Calculated properties

formula	symmetry	case	functional	remark	result	measured
IrCuAl4	I422, #97	neutral Cu-on-Ir antisite, 24-atom cell	r2SCAN meta-GGA	-	mean outward displacement of first-shell atoms from the defect site -0.012 Å; maximum change in position of a host atom 0.092 Å	-
MoPO5	P4/n	Ge substituting for P, 1 in 4	DFT (PBEsol)	-	cell length a 6.270 Å; c-axis lattice parameter 4.193 Å; mean distance between the dopant and its 4 nearest neighbours 1.737 Å; lattice volume change on a per-atom basis 1.593 %	-
Ru2CSi(100) surface	P21, #4	4.4 Å film	PET-MAD-S 1.6 (machine-learned potential)	-	surface energy 2.00 J/m^2	-
MgScAlO4	R3m	-	DFT (PBE)	-	volume per atom 11.0 Å^3/atom	-
α-Ta2C	P-3m1	V substituting for Ta, 1 in 18	DFT (PBEsol)	-	DOS within ~0.4 eV of EF 0.305 states/eV per atom	-
CuPt-ordered InGaSb2	-	-	DFT-LDA	-	volume per atom 30.4 Å^3/atom	-
BP	P63/mmc	-	rev-vdW-DF2	-	cell length a 3.210 Å; c-axis lattice parameter 7.132 Å; density ρ 2.180 g cm⁻³; average distance from each atom to its closest neighbor 1.853 Å; average interlayer distance d 3.566 Å	BP (F-43m): density = 2.89 g/cm³
MnP-type tungsten phosphide(100) surface	Pnma, #62	5.7 Å film	r2SCAN meta-GGA	doubtful: it includes the strain energy of another functional's geometry	surface energy 2.36 J/m^2	-
Th5Bi3	P63/mcm	-	DFT-LDA	-	DOS within ~0.4 eV of EF 1.240 states/eV per atom	-
ZrSiO4	I41/amd	(110) surface, 4.7 Å film	RPBE	-	ionization potential (IP) 7.58 eV	-
β-germanium nitride(0001) surface	-	7.7 Å film	HSE06@PBE	-	calculated lowest direct band-gap energy E_dir 2.060 eV	-
Sc3In2GaN6	C2	-	DFT (PBE)	-	energy relative to the composition-weighted average of ScInN2 and ScGaN2 in their C2 forms 11.11 meV atom⁻¹	-
magnesium telluride (MgTe)	P63mc, #186	(10-10) facet, 3.9 Å film	HSE06@PBE	-	electron affinity χ 2.68 eV	-
ScGaN2(001) surface	Fd-3m, #227	6.5 Å film	DFT (PBEsol)	-	surface energy 1.07 J/m^2	-
NbO2	-	neutral O vacancy in a sheet, under +1% of biaxial strain in its plane, 36-atom cell, Nb-rich	DFT (PBEsol)	doubtful: it includes the strain energy of another functional's geometry	E_form -0.46 eV	-
GeSiO4(100) surface	Cmmm, #65	6.1 Å film	HSE06@PBE	-	calculated lowest direct band-gap energy E_dir 4.925 eV	-
Hf3TiSe8	P2/m, #10	As on the Se site (site 3 of 4), 1 in 16	PBE+D3(BJ)	-	cell length a 6.340 Å; cell length b 3.668 Å; c-axis lattice parameter 11.91 Å; mean distance between the dopant and its 3 nearest neighbours 2.651 Å; lattice volume change on a per-atom basis -1.132 %	-
CdHgSSe	R3m, #160	neutral Se vacancy, 28-atom cell	DFT-LDA	-	mean outward displacement of first-shell atoms from the defect site -0.392 Å; maximum change in position of a host atom 0.735 Å	-
Hf2Ti3N5	I4/mmm, #139	-	DFT (PBEsol)	-	DOS within ~0.4 eV of EF 0.375 states/eV per atom	-
magnesium tin nitride (MgSnN2)	R3m, #160	(11-20) facet, 6.8 Å film	HSE06 hybrid DFT	-	calculated energy gap 1.38 eV	bulk MgSnN2 (alloy, Fm-3m): band gap = 2.3 eV
Fe	-	(001) film, about 9 Å thick	DFT (PBEsol)	-	WF 4.40 eV	-
Al2B2PN3	Fmm2	-	DFT (PBEsol)	-	me* 0.33 m₀	-
WMo	P2/m, #10	-	SevenNet-0 (machine-learned potential)	-	volume per atom 16.1 Å^3/atom	-
MgHgBr4	-	two-dimensional (2D) nanosheet	DFT (PBEsol)	-	calculated energy gap 2.11 eV	-